compound & space group & method & remark & result & experimental value \\
\hline
lanthanum chromium oxide (LaCrO3) & Pnma & HSE06 hybrid DFT & - & largest atomic moment 2.40 μB; magnetisation 0.00 T; lead of parallel spins over the best other order -62 meV per magnetic atom & ordered moment 2.8 μB (powder, for Cr, neutron diffraction) \\
LiPdS & P4/nmm, tetragonal & r2SCAN meta-GGA & the magnetic order is undecided & largest atomic moment 0.55 μB; magnetisation 0.00 T; size of the spin polarisation at Fermi level 0.0 %; lead of parallel spins over the best other order -2.5 meV per magnetic atom & - \\
Na$_{2}$WTcO$_{6}$ & P2$_{1}$/c, monoclinic & r2SCAN+rVV10 & - & largest atomic moment 1.47 μB; magnetisation 0.00 T; lead of parallel spins over the best other order -164 meV per magnetic atom & - \\
NaCo2Te2 & I4/mmm, tetragonal & r2SCAN meta-GGA & the magnetic order is undecided & largest atomic moment 1.99 μB; magnetisation 0.00 T; size of the spin polarisation at Fermi level 0.0 %; lead of parallel spins over the best other order -3 meV per magnetic atom & - \\
Fe3VO6 & P-1 & r2SCAN+U & - & largest atomic moment 3.92 μB; magnetisation 0.00 T; lead of parallel spins over the best other order -198 meV per magnetic atom & - \\
Li$_{5}$Mn$_{3}$P$_{4}$ & P-4m2, tetragonal & r2SCAN meta-GGA & the magnetic order is undecided & largest atomic moment 3.83 μB; magnetisation 0.24 T; size of the spin polarisation at Fermi level 60 %; lead of parallel spins over the best other order -329 meV per magnetic atom & - \\
Ce3Co8P6 & Amm2 & r2SCAN meta-GGA & the magnetic order is undecided & largest atomic moment 1.77 μB; magnetisation 0.17 T; size of the spin polarisation at Fermi level 32 % & - \\
AgFeCr$_{4}$S$_{8}$ & F-43m, cubic & r2SCAN meta-GGA & - & largest atomic moment 3.55 μB; magnetisation 0.32 T; lead of parallel spins over the best other order -108 meV per magnetic atom & - \\
mackinawite (FeS) & P4/nmm & r2SCAN+rVV10 & - & largest atomic moment 2.93 μB; magnetisation 0.00 T; lead of parallel spins over the best other order -369 meV per magnetic atom & FeS (hexagonal): ordered moment 4 μB (for Fe, neutron diffraction) \\
AgMnCrO$_{4}$ & Imma, orthorhombic & r2SCAN+U & - & largest atomic moment 2.92 μB; magnetisation 0.88 T; lead of parallel spins over the best other order 14 meV per magnetic atom & - \\
Fe$_{2}$OF$_{4}$·4H$_{2}$O & Immm, orthorhombic & r2SCAN+U+rVV10 & - & largest atomic moment 3.77 μB; magnetisation 0.00 T; lead of parallel spins over the best other order -219 meV per magnetic atom & - \\
RbK3Mn3F11 & Amm2, orthorhombic & r2SCAN+U & the magnetic order is undecided & largest atomic moment 4.14 μB; magnetisation 0.00 T; size of the spin polarisation at Fermi level 0.0 %; lead of parallel spins over the best other order -7 meV per magnetic atom & - \\
CrTiO$_{3}$ & P-1, triclinic & r2SCAN+U & - & largest atomic moment 2.46 μB; magnetisation 0.00 T & - \\
monoclinic LiMnO$_{2}$ & - & DFT (PBE) & - & largest atomic moment 3.03 μB; magnetisation 0.00 T; lead of parallel spins over the best other order -139 meV per magnetic atom & LiMnO2 (Pmmn): ordered moment 3.69 μB (for Mn, 11 K, neutron powder diffraction) \\
Mn$_{2}$Os & Pnma, orthorhombic & r2SCAN meta-GGA & - & largest atomic moment 3.44 μB; magnetisation 0.00 T; size of the spin polarisation at Fermi level 0.0 %; lead of parallel spins over the best other order -315 meV per magnetic atom & - \\
NiTcI$_{6}$ & P4$_{2}$/m, tetragonal & r2SCAN+rVV10 & - & largest atomic moment 2.22 μB; magnetisation 0.04 T; lead of parallel spins over the best other order -49 meV per magnetic atom & - \\
K$_{4}$Ni$_{3}$F$_{12}$ & P4/mmm, tetragonal & r2SCAN+U & - & largest atomic moment 1.71 μB; magnetisation 0.00 T; lead of parallel spins over the best other order -44 meV per magnetic atom & - \\
MnHfF$_{6}$ & Cmcm, orthorhombic & r2SCAN+U & the magnetic order is undecided & largest atomic moment 4.26 μB; magnetisation 0.00 T; lead of parallel spins over the best other order -0.1 meV per magnetic atom & - \\
MgMn$_{6}$In$_{2}$Ga$_{2}$Sn$_{2}$ & P6/mmm, hexagonal & r2SCAN meta-GGA & - & largest atomic moment 3.57 μB; magnetisation 0.00 T; size of the spin polarisation at Fermi level 0.0 %; lead of parallel spins over the best other order -52 meV per magnetic atom & - \\
Mn$_{3}$Fe$_{2}$F$_{12}$ & P622, hexagonal & r2SCAN+U & - & largest atomic moment 4.10 μB; magnetisation 0.19 T; lead of parallel spins over the best other order -66 meV per magnetic atom & - \\
Th2AsN2 & P-3m1 & r2SCAN meta-GGA & - & largest atomic moment 0.29 μB; magnetisation 0.05 T; size of the spin polarisation at Fermi level 32 %; lead of parallel spins over the best other order 6 meV per magnetic atom & - \\
BeMnSiO$_{4}$ & I-4, tetragonal & r2SCAN+U & - & largest atomic moment 4.19 μB; magnetisation 0.00 T; lead of parallel spins over the best other order -6.5 meV per magnetic atom & - \\
CuCrS2 & R3m & r2SCAN+rVV10 & - & largest atomic moment 2.73 μB; magnetisation 0.00 T; lead of parallel spins over the best other order -4 meV per magnetic atom & ordered moment 2.37 μB (for Cr, by neutron diffraction) \\
NaMnInS3 & P63mc & r2SCAN meta-GGA & - & largest atomic moment 4.12 μB; magnetisation 0.00 T; lead of parallel spins over the best other order -133 meV per magnetic atom & - \\
TcCo$_{3}$P$_{2}$ & Pmn2$_{1}$, orthorhombic & r2SCAN+rVV10 & - & largest atomic moment 1.59 μB; magnetisation 0.67 T; size of the spin polarisation at Fermi level 36 %; lead of parallel spins over the best other order 7 meV per magnetic atom & - \\
CaFe3N4 & I-42m & r2SCAN meta-GGA & - & largest atomic moment 2.86 μB; magnetisation 0.00 T; size of the spin polarisation at Fermi level 0.0 % & - \\
MnCu$_{2}$Zn & P4/mmm, tetragonal & r2SCAN meta-GGA & - & largest atomic moment 3.89 μB; magnetisation 0.00 T; size of the spin polarisation at Fermi level 0.0 %; lead of parallel spins over the best other order -27 meV per magnetic atom & - \\
U$_{3}$Fe$_{4}$Ge$_{4}$ & Immm, orthorhombic & DFT (PBE) & - & largest atomic moment 1.76 μB; magnetisation 0.04 T; size of the spin polarisation at Fermi level 65 % & - \\
Ba$_{2}$Cu$_{3}$O$_{4}$Br$_{2}$ & C2/m, monoclinic & r2SCAN+rVV10 & the magnetic order is undecided & largest atomic moment 0.57 μB; magnetisation 0.05 T & - \\
PbNiO3 & Pnma & r2SCAN+U & - & largest atomic moment 1.65 μB; magnetisation 0.00 T; lead of parallel spins over the best other order -50 meV per magnetic atom & - \\
Mn$_{2}$TaO$_{6}$ & P4$_{2}$/mnm, tetragonal & DFT (PBE) & - & largest atomic moment 2.48 μB; magnetisation 0.00 T; size of the spin polarisation at Fermi level 0.0 %; lead of parallel spins over the best other order -93 meV per magnetic atom & - \\
ThMnNi$_{4}$ & Pmma, orthorhombic & r2SCAN meta-GGA & - & largest atomic moment 3.50 μB; magnetisation 0.63 T; size of the spin polarisation at Fermi level 39 %; lead of parallel spins over the best other order 28 meV per magnetic atom & - \\